Crystal & Symmetry & Case & observed & Method & Remark & Result \\
\hline
PbSn5Si4Ge2 & P1 & - & - & HSE06 & - & mean electron effective mass 0.03 m_e \\
Y4TeSe3F4 & Cm & - & - & r²SCAN & - & static dielectric constant 16.2 \\
ordered CsMg0.5Zn0.5AgSe2 & C222 & - & - & vdW-DF-cx & - & hole mass (harmonic mean over directions) 0.700 m_e \\
PbCa4O5 & I4 & same cell size and shape as Sr4PbO5 & - & SevenNet-l3i5 (machine-learned potential) & without LO-TO splitting & highest zone-center phonon frequency 353 cm-1 \\
Cu2RuCa & R3m & - & - & HSE06 & - & volume 19.0 Å³/atom \\
Co2SrAs2 & I4/mmm & - & - & HSE06 & doubtful: it relaxed to a cell whose proportions differ from the given one's by over 8% & formation energy -0.52 eV/atom \\
zirconium monosilicide (ZrSi) & F-43m & - & ZrSi (phase not stated): density = 5.654 g/cm³ (X-ray) & r²SCAN & - & density 3.500 g/cm³; mean distance to the nearest neighbour 2.639 Å; lattice constant a 6.095 Å; shortest distance from Zr to another atom 2.639 Å \\
AuZn5Pt2 & I4/mmm & - & - & PET-OMAD-S (machine-learned potential) & - & volume 14.4 Å³/atom \\
BaMgInSn2 & I-4m2 & - & - & LDA & - & volume 28.6 Å³/atom \\
Ga4PN2Sb & P-4m2 & - & - & HSE06 & - & density of states within about 0.2 eV of the Fermi level 0.180 states/eV per atom \\
Cs2BaMg2S4 & C2/m & - & - & PBEsol & - & lowest optical phonon at the zone centre (negative if imaginary) 37.85 cm⁻¹; mean electronic relative permittivity 4.066; long-wavelength refractive index (mean over directions) 2.017 \\
ordered Ga0.25Al0.25In0.5Sb & Cm & - & - & r²SCAN & - & lowest optical phonon at the zone centre (negative if imaginary) 37.15 cm⁻¹ \\
Ca2CdS3 & Immm & - & - & PBEsol & - & lowest optical phonon at the zone centre (negative if imaginary) -106.3 cm⁻¹ \\
SrKP & F-43m & - & - & HSE06 & - & calculated band gap 1.95 eV \\
KCuCl2 & I-42d & - & - & PBEsol & without LO-TO splitting & highest zone-center phonon frequency 273 cm-1 \\
InMn2AgTe4 & I-42m & +0.75% biaxial strain parallel to (001) & - & PBEsol & - & volume 30.9 Å³/atom \\
ordered Hg0.4Cd0.6S0.4Te0.6 & R3m & - & - & PET-OMat-S (machine-learned potential) & - & bulk modulus 38 GPa \\
AuLaSe2 & C2/m & -2% biaxial strain parallel to (001) & - & rMS-RPBEl & - & energy relative to the unstrained cell 4.079 meV/atom; mean in-plane stress, positive in tension -0.991 GPa \\
PbSn3Rh2 & Fmm2 & - & - & HSE06 & - & calculated band gap 0.00 eV \\
IrCdRbBrCl5 & P1 & - & - & PBEsol & - & static dielectric constant 6.0 \\
gamma-indium monoselenide & R3m & - & highest zone-centre phonon = 227 cm⁻¹ (gamma (layered), Raman) & PET-OMAD-S+D3(BJ) (machine-learned potential) & without LO-TO splitting & highest zone-center phonon frequency 227 cm-1 \\
HfPt2S2Se4 & Cm & - & - & LDA & doubtful: it includes the strain energy of another functional's geometry & formation energy -0.74 eV/atom \\
TlAgSSe & I212121 & - & - & HSE06 & - & calculated smallest direct gap 0.198 eV \\
Os3As2 & P-3m1 & under +4.5% shear between [0001] and [11-20] & - & rev-vdW-DF2 & - & density of states within about 0.2 eV of the Fermi level 0.724 states/eV per atom; energy relative to the unstrained cell 8.571 meV/atom; shear stress 3.765 GPa \\